## InScYN₃ in P3m1, #156
PBE0 results
computed smallest direct gap: 3.917 eV

## CsCl-type cesium iodide
r2SCAN results
computed smallest direct gap: 4.581 eV
experimental value: band gap = 6.0 eV (approximate, undoped)

## matlockite-type BaFCl in P4/nmm
HSEsol results
computed smallest direct gap: 6.668 eV

## rock-salt calcium selenide
PBE0@PBE results
computed smallest direct gap: 4.831 eV
experimental value: smallest direct gap = 4.9 eV (at an unstated temperature)

## ordered Ga₀.₂₅Al₀.₇₅Sb in P4̄m2, #115
GW (G0W0 from PBE) results
computed smallest direct gap: 1.464 eV

## LiNbO₂ (lithium niobite) in P6₃/mmc, #194, (0001) plane strained biaxially by -1.5%
LDA results
computed smallest direct gap: 1.791 eV

## beta-lithium antimonide, uniaxial strain ∥ [110]: +1.6%, transverse dimensions constant
mBJ results
computed smallest direct gap: 2.910 eV
experimental value: Li3Sb (Fm-3m): smallest direct gap = 3.1 eV (film, optical)

## rock-salt sodium chloride in Fm3̄m, #225, at 2 gigapascals
HSE06 results
computed smallest direct gap: 6.895 eV
experimental value: NaCl (Fm-3m) at ambient pressure: band gap = 9.0 eV